Calculated properties

At the PBE level, Mg2Pb4S5Se (space group P3m1) (lattice parameters set to Mg2Cd4S5Se values) shows a nearest-neighbor distance averaged over all atoms of 2.502 Å and an average distance from the Pb site to its 4 nearest neighbors of 2.665 Å.

At the PBE level, Ru3MnO8 (space group C2/m) (-1.5% isotropic strain within the (001) plane) shows an a-axis lattice constant of 8.889 Å, a b-axis lattice constant of 6.006 Å, a unit-cell edge length c of 4.610 Å, a theoretical density of 6.561 g/cc, a nearest-neighbor distance averaged over all atoms of 1.924 Å and a min. O–1NN distance of 1.911 Å.

At the PBE level, GaAs (space group P63mc) (lattice parameters set to InAs values) shows a nearest-neighbor distance averaged over all atoms of 2.676 Å and an average distance from the Ga site to its 4 nearest neighbors of 2.680 Å.

According to MACE-MPA-0+D3(BJ) (machine-learned potential), Al5P2As2Sb (space group R3m) (remark: without LO-TO splitting) has a maximum zone-center phonon frequency (no LO-TO splitting) of 457 cm⁻¹.

According to PBE, cubic perovskite CaVO3 (at a pressure of 2.5 GPa) has a volume per atom of 10.9 Å3/atom.

According to PET-OMat-S (machine-learned potential), Fe (space group I4/mmm) has a volume per atom of 11.3 Å3/atom. Experiment gives Fe (Im-3m) a volume of 11.64 Å³/atom (10 K, diffraction).

According to PBEsol, CaCdAsBr (space group P-6m2) has a lowest zone-center optical phonon frequency (negative if imaginary) of 17.03 cm⁻¹.

According to PBEsol, HfZrTi2O8 (space group Pm) has a min. O–1NN distance of 1.898 Å and a longest center-to-vertex distance in the O coordination polyhedron of 2.275 Å.

According to PBE, fluorite-type SiO2 (space group Fm-3m) has a theoretical energy gap of 1.65 eV. In the lab, SiO2 (amorphous, fused silica) shows a band gap of 9.0 eV (298 K).

According to LDA, trigonal Se (space group P3221) (-2.4% isotropic strain within the (0001) plane) has a strain energy per atom of 5.353 meV atom⁻¹ and an average of the two in-plane principal stresses (tension taken as positive) of -1.296 GPa.

According to PBE+D3(BJ), Cd2PI (space group R3m) (+1.5% isotropic strain within the (0001) plane) has a strain energy per atom of 4.197 meV atom⁻¹ and an average of the two in-plane principal stresses (tension taken as positive) of 1.379 GPa.

At the SCAN level, SnGe3Te4 (space group Cmmm) (remark: doubtful: it includes the strain energy of another functional's geometry) shows an E_f of -0.06 eV per atom.

According to AM05, orthorhombic YCrO3 (antiferromagnetic order between adjacent (010) planes) has a net magnetic moment μ of 0.00 μ_B/atom.

At the PET-MAD-S 1.6 (machine-learned potential) level, Ta2Nb4AsP5 (space group Cm) (uniaxially strained by +1% along [010]) shows a volume per atom of 16.2 Å3/atom.

According to LDA, TiSi (space group Cmmm) (+1.5% isotropic strain within the (001) plane) has a near-Fermi-level density of states (DOS, window half-width ≈ 0.2 eV) of 0.574 states/eV per atom and an average of the two in-plane principal stresses (tension taken as positive) of 2.824 GPa.

According to LDA+U, MgZr2O5 (space group Cmcm) has an average electron effective mass of 1.45 m₀.

According to PBEsol, Sr3GeS (space group P3m1) (+1% isotropic strain within the (0001) plane) has a volume per atom of 34.6 Å3/atom.

At the PBE level, Na2PbGeS4 (space group C2/m) shows an E_f of -0.58 eV per atom.

At the PET-MAD-S 1.6 (machine-learned potential) level, SnGe2N4 (space group Imma) shows a GH of 143.4 GPa and an isotropic Young's modulus in the Voigt–Reuss–Hill (VRH) scheme of 351.1 GPa.

According to PBEsol, an atomically thin sheet of SnSeTe has a near-Fermi-level density of states (DOS, window half-width ≈ 0.2 eV) of 0.392 states/eV per atom.

At the r²SCANh level, hexagonal BN (-2.4% isotropic strain within the (0001) plane) shows a theoretical energy gap of 5.08 eV. In experiments on unstrained BN (hexagonal, P63/mmc), the band gap is 5.95 eV (single crystal, direct, estimated from experiment).

According to HSE06@PBE, an atomically thin sheet of AlBSb2 has a theoretical energy gap of 1.32 eV.

At the WC level, a sheet of Mn4Se3Te (+0.75% uniaxial strain along a shortest lattice vector) shows a net magnetic moment μ of 0.69 μ_B/atom.

At the GFN1-xTB (tight binding) level, MoSSe (space group P-6m2) (at a pressure of 1 GPa) (remark: doubtful: it relaxed to a cell whose proportions differ from the given one's by over 8%) shows a volume per atom of 18.6 Å3/atom.